Calculated properties

B4NP3 (P3m1)
functional: HSE
calculated Eg: 1.38 eV

Ga3AlN3As (Pm)
functional: mBEEF
calculated Eg: 0.00 eV

BSbO4 (F-43m)
functional: HSE
calculated Eg: 4.25 eV

Mg3BN3 (P4/mmm), (001) in-plane biaxial strain of +2%
functional: rMGGAC
calculated Eg: 0.63 eV

OII-HfO2, (001) in-plane biaxial strain of +2.4%
functional: GW (G₀W₀@r2SCAN)
calculated Eg: 4.95 eV
experiment: unstrained HfO2 (monoclinic, P21/c): band gap = 5.7 eV

KLi2SbS4 (I-42m), shear strain of +3% between the [110] and [001] directions
functional: HISS
calculated Eg: 3.77 eV

Mg3N2 (R-3c), under uniaxial strain of +1% in the [0001] direction, other dimensions fixed
functional: TASK
calculated Eg: 2.68 eV
experiment: unstrained Mg3N2 (Ia-3): band gap = 2.8 eV

Sn3GeO8 (R-3)
functional: HSE
calculated Eg: 2.64 eV

GaNbO4 (F-43m)
functional: GGA-PBEsol
calculated Eg: 5.12 eV

YZrZn6 (P-6m2)
functional: OFR2
calculated Eg: 0.00 eV

ZnCdSe2 (Cmmm)
functional: GGA-PBEsol
calculated Eg: 0.86 eV
experiment: ZnCdSe2 (alloy, F-43m): band gap = 2.1 eV (experimental value quoted from Adachi's 2009 compilation)

La4SnSe3 (I4/mmm), +0.8% uniaxial strain along [100]
functional: HISS
calculated Eg: 0.00 eV

Ta2Cr3Mn (R-3m), on the lattice of Ta2V3Mn
functional: HSE
calculated Eg: 0.00 eV

Hg6Se5Te (P3m1)
functional: DFT-LDA
calculated Eg: 0.00 eV

chalcopyrite CuGaTe2, under uniaxial strain of +1.5% in the [001] direction, other dimensions fixed
functional: HSE
calculated Eg: 1.27 eV
experiment: unstrained CuGaTe2 (I-42d): band gap = 1.24 eV (at about 300 K)

Pb2ZnO2Cl2 (C2/m)
functional: rVV10+U
calculated Eg: 2.44 eV